{"compound": "Ga7N2P3As2", "space_group": "R3m, no. 160", "method": "PET-OMAD-S (machine-learned potential)", "bulk modulus [GPa]": 86}
{"compound": "Fr2NiH4", "space_group": "I4/mmm, no. 139", "system": "at 3 GPa", "method": "GGA-PBEsol", "conduction-band effective mass [m_0]": 0.43}
{"compound": "Nb2FeIr3", "space_group": "Cmmm, no. 65", "method": "PET-OMat-S (machine-learned potential)", "Hill shear modulus [GPa]": 124.8, "modulus of elasticity (Hill average) [GPa]": 320.7, "polycrystalline Poisson's ratio ν (Hill average)": 0.285, "polycrystalline P-wave velocity [km/s]": 5.234, "aggregate shear-wave velocity VS [km/s]": 2.871, "Debye temperature from elastic constants [K]": 386.8}
{"compound": "Hf3W", "space_group": "Immm, no. 71", "system": "on the lattice of Ta3W", "method": "r²SCAN", "bulk modulus [GPa]": 209}
{"compound": "PbSnZnSe3", "space_group": "Imm2, no. 44", "method": "GGA-PBEsol", "electronic density of states near the Fermi level (within about 0.2 eV) [states/eV per atom]": 0.098}
{"compound": "PdPtB", "space_group": "Fdd2, no. 43", "method": "TM", "remark": "doubtful: it includes the strain energy of another functional's geometry", "formation enthalpy [eV atom⁻¹]": -0.3}
{"compound": "Ti2CoMg", "space_group": "F-43m, no. 216", "method": "GGA-PBEsol", "mean atomic volume [Å^3/atom]": 15}
{"compound": "Co7Ni2Cu", "space_group": "P3m1", "system": "at 8 GPa", "method": "r²SCAN", "electronic density of states near the Fermi level (within about 0.2 eV) [states/eV per atom]": 0.642, "spin polarisation near the Fermi level [%]": -60.64, "maximum site-projected spin moment [Bohr magnetons]": 1.828}
{"compound": "RuIrNi3Al5", "space_group": "P4mm, no. 99", "system": "+3% biaxial strain in the (001) plane, other dimensions held", "method": "rMS-RPBEl", "calculated energy gap [eV]": 0.0}
{"compound": "ScFeO3", "space_group": "P4mm, no. 99", "method": "HSE", "magnetization M [μB per atom]": 0.0}
{"compound": "BaIrPtO6", "space_group": "P312, no. 149", "method": "r²SCAN", "mean atomic volume [Å^3/atom]": 15}
{"compound": "W3ReO12", "space_group": "I4mm, no. 107", "method": "GGA-PBEsol", "remark": "doubtful: two programs disagree under PBEsol", "R(589 nm) [%]": 22.44, "index of refraction at 589 nm": 2.769, "optical constant k at λ = 589 nm": 0.276, "index of refraction at 193 nm": 1.373, "optical constant k at λ = 193 nm": 0.915}
{"compound": "C8H6O2", "space_group": "P21/c, no. 14", "method": "HSE06+D3", "remark": "doubtful", "mh* (harmonic average over directions) [m_0]": 4.189}
{"compound": "CuMnO2", "space_group": "P-1, no. 2", "system": "-2% biaxial strain in the (001) plane", "method": "SevenNet-0 (machine-learned potential)", "E_strain [meV per atom]": 4.597, "average in-plane stress (tensile positive) [GPa]": -3.184}
{"compound": "Mn2CoGe", "space_group": "P4/mmm, no. 123", "system": "+1.5% biaxial strain in the (001) plane", "method": "HSE12", "remark": "doubtful: it relaxed to a cell whose proportions differ from the given one's by over 8%", "mean atomic volume [Å^3/atom]": 15}
{"compound": "BaIrRhO6", "space_group": "P312, no. 149", "system": "at 2 GPa", "method": "LAK", "remark": "doubtful: the average over energy may be far from the value at the Fermi level itself, and can even change the other way", "electronic density of states near the Fermi level (within about 0.2 eV) [states/eV per atom]": 0.375}
{"compound": "lanthanum iron oxide", "space_group": "Imma, no. 74", "method": "r²SCAN", "mean atomic volume [Å^3/atom]": 12, "lab value": "LaFeO3 (Pnma): volume 12.14 Å³/atom (275 K, diffraction)"}
{"compound": "Cr3Mo5", "space_group": "Im-3m, no. 229", "method": "SevenNet-l3i5 (machine-learned potential)", "remark": "without LO-TO splitting", "ω_max(Γ) [cm^-1]": 239}
{"compound": "Cs2MgSi", "space_group": "Cmcm", "method": "GGA-PBEsol", "remark": "without LO-TO splitting", "ω_max(Γ) [cm^-1]": 372}
{"compound": "Rb2CaMgSb2", "space_group": "P-4m2, no. 115", "method": "GGA-PBEsol", "remark": "without LO-TO splitting", "ω_max(Γ) [cm^-1]": 219}
{"compound": "TaFe6Ga", "space_group": "P4/mmm, no. 123", "system": "-1.5% uniaxial strain along [001]", "method": "GGA-PBEsol", "lattice parameter a [Å]": 3.571, "cell length c [Å]": 7.477, "crystallographic density Dx [g cm⁻³]": 10.20, "⟨dNN⟩ [Å]": 2.522, "minimum first-shell distance around Ta [Å]": 2.525, "largest Ta–ligand distance in the first coordination shell [Å]": 2.651}
{"compound": "SnO", "space_group": "P63mc", "method": "rev-vdW-DF2", "remark": "doubtful: the cell is unstable against strain in DFT", "C11 [GPa]": 49.93, "C12 [GPa]": 57.54, "C13 [GPa]": 10.22, "C33 [GPa]": 30.39, "C44 [GPa]": 15.22}
{"compound": "Sc2Al3InN6", "space_group": "P1, no. 1", "system": "on the lattice of Ga2Al3InN6", "method": "GGA-PBEsol", "strong-absorption onset (α = 10 μm⁻¹) [eV]": 3.659, "R(589 nm) [%]": 20.18, "index of refraction at 589 nm": 2.631, "optical constant k at λ = 589 nm": 0.000, "index of refraction at 193 nm": 2.015, "optical constant k at λ = 193 nm": 1.879}
{"compound": "Ta6PdPt", "space_group": "Pm-3, no. 200", "system": "+1.6% uniaxial strain along [111]", "method": "SevenNet-0 (machine-learned potential)", "mean atomic volume [Å^3/atom]": 18}
{"compound": "BaRh3Zn2", "space_group": "P6/mmm, no. 191", "method": "HSE", "bulk modulus [GPa]": 113}
{"compound": "Pt4Co2PdNi", "space_group": "Amm2, no. 38", "method": "EAM (force field)", "remark": "without LO-TO splitting", "ω_max(Γ) [cm^-1]": 235}
{"compound": "Ti3Te4", "space_group": "P63/m", "method": "r²SCAN", "formation enthalpy [eV atom⁻¹]": -0.9}
{"compound": "ZrRuFePb", "space_group": "F-43m", "method": "WC", "electronic density of states near the Fermi level (within about 0.2 eV) [states/eV per atom]": 0.275, "Fermi velocity averaged over the Fermi surface [10⁵ m/s]": 2.136}
{"compound": "Pb2HfNbO6", "space_group": "Fm-3m, no. 225", "method": "MS1", "electronic density of states near the Fermi level (within about 0.2 eV) [states/eV per atom]": 0.437}
{"compound": "MnFe3PtNi3", "space_group": "Cm, no. 8", "system": "+3.6% shear strain between [010] and [001]", "method": "N12", "remark": "not the ground state", "magnetization M [μB per atom]": 1.4}
{"compound": "FeRhNi4", "space_group": "Amm2, no. 38", "system": "-1% biaxial strain in the (001) plane", "method": "BEEF-vdW", "calculated energy gap [eV]": 0.0}
{"compound": "TiCo2Si6", "space_group": "P-3m1", "method": "GGA-PBEsol", "electronic density of states near the Fermi level (within about 0.2 eV) [states/eV per atom]": 0.355}